Simulation summary

silicon dioxide (C222_1, #20), (1 1 0) slab, 13.0 Å film / rev-vdW-DF2 / electron affinity: 4.80 eV [experiment: SiO2 (amorphous): electron affinity = 0.9 eV (300 K, approximate)]
hexagonal lanthanum(III) oxide (P-3m1, #164), (0001) slab, 6.2 Å film / revPBE / electron affinity: 1.22 eV [experiment: La2O3 (P-3m1): electron affinity = 1.9 eV]
HInO2 (Pmn2_1, #31), (1 0 0) slab, 9.9 Å film / r2SCAN / electron affinity: 4.57 eV
corundum-type In2O3 (R-3c), (0001) surface, 7.3 Å film / PBE+D3 / electron affinity: 5.12 eV [experiment: In2O3 (Ia-3): electron affinity = 4.5 eV]
InGaAl2N4 (Cm, #8), (0 1 0) slab, 6.5 Å film / PBE0@PBE / electron affinity: 3.29 eV
CdI2-type hafnium(IV) selenide, two-dimensional structure, 2 layers / LAK / electron affinity: 4.89 eV
HfZrO4 (Pc), (010) surface, 10.6 Å film / RPBE / electron affinity: 2.84 eV
theta-Al2O3 (C2/m), (100) surface, 5.7 Å film / PBE+D3(BJ) / electron affinity: 2.78 eV [experiment: Al2O3 (phase not stated): electron affinity = 1 eV]
Si5C3Ge2 (C2, #5), (1 0 0) slab, 15.3 Å film / PBE / electron affinity: 4.25 eV
bismuth telluride iodide (P3m1, #156), two-dimensional structure, 2 layers / HSE06@PBE (remark: doubtful) / electron affinity: 4.46 eV
GaAlSb2 (R3m), (11-20) surface, 6.6 Å film / PBE / electron affinity: 4.66 eV
tetragonal zirconium oxide, (1 0 0) slab, 9.1 Å film / r2SCAN / electron affinity: 1.98 eV [experiment: ZrO2 (phase not stated): electron affinity = 2.5 eV]
boron monoarsenide (Fmm2, #42), two-dimensional structure, 3 layers / rVV10 / electron affinity: 4.40 eV
La3LuO6 (Cm, #8), (0 1 0) slab, 7.7 Å film / r2SCAN+D3(BJ) / electron affinity: 0.99 eV
Hg5Se2Te3 (C2, #5), (1 0 0) slab, 10.3 Å film / PBE (remark: doubtful: the cells may differ in a second way, such as a distortion that only some of them made, so their differences needn't come from the stated change) / electron affinity: 4.29 eV
cinnabar mercuric telluride (P3_121, #152), (10-10) slab, 6.5 Å film / HSE06@PBE / electron affinity: 4.07 eV [experiment: HgTe (F-43m): electron affinity = 5.5 eV]
indium(II) telluride-I, (1 0 0) slab, 4.3 Å film / HSEsol / electron affinity: 4.29 eV
strontium dibromide (Pnma, #62), (1 0 0) slab, 17.3 Å film / HSE06@PBE / electron affinity: 2.08 eV
Ga2AlP2Sb, thin (11-20)-oriented layer, about 8 Å thick (on the ordered crystal's own axes), with Bi for the outermost Sb / RPBE / electron affinity: 3.83 eV
RuPdGe2 (P2_1, #4), (1 0 0) slab, 4.8 Å film / PBE / electron affinity: 4.56 eV
Tl2Ti2AsPSe10 (Cm, #8), two-dimensional structure, 1 layer / LDA / electron affinity: 5.03 eV
ZnHgSSe (R3m), (11-20) surface, 8.1 Å film / PW91 / electron affinity: 4.49 eV
antiferrodistortive strontium titanium oxide, (1 0 0) slab, 8.2 Å film / PBEsol / electron affinity: 3.75 eV [experiment: SrTiO3 (Pm-3m): electron affinity = 3.9 eV]
MgZn2S3 (R3m, #160), (11-20) slab, 7.7 Å film / PBE / electron affinity: 3.33 eV
β-Ga2O3 (C2/m), (100) surface, 17.9 Å film / PBE+D4 / electron affinity: 4.77 eV [experiment: electron affinity = 4 eV (single crystal, (100) face, photoemission spectroscopy)]
PbSi5C6 (P31m, #157), (10-10) slab, 9.6 Å film / LDA / electron affinity: 4.61 eV
Li3AlGa2S6 (C2, #5), two-dimensional structure, 2 layers / r2SCAN+D3(BJ)-ATM / electron affinity: 4.32 eV
cubic ruthenium ditelluride, (0 0 1) slab, 6.4 Å film / PBEsol / electron affinity: 4.48 eV
Ge3SSeTe (P3m1), (11-20) surface, 9.9 Å film / r2SCAN / electron affinity: 4.14 eV
Zn3SSe2 (Cmc2_1, #36), (1 0 0) slab, 17.6 Å film / HSE06@PBE / electron affinity: 3.50 eV
thallous iodide, thin (110)-oriented layer, about 15 Å thick, with In for the outermost Tl / HSE06@PBE / electron affinity: 3.91 eV
GeTe (Pnma), (100) surface, 12.0 Å film / PBE+SOC / electron affinity: 3.51 eV [experiment: GeTe (R3m): electron affinity = 4.2 eV (2e+20 carriers per cm³, from Al-Al2O3-GeTe junction, tunnelling)]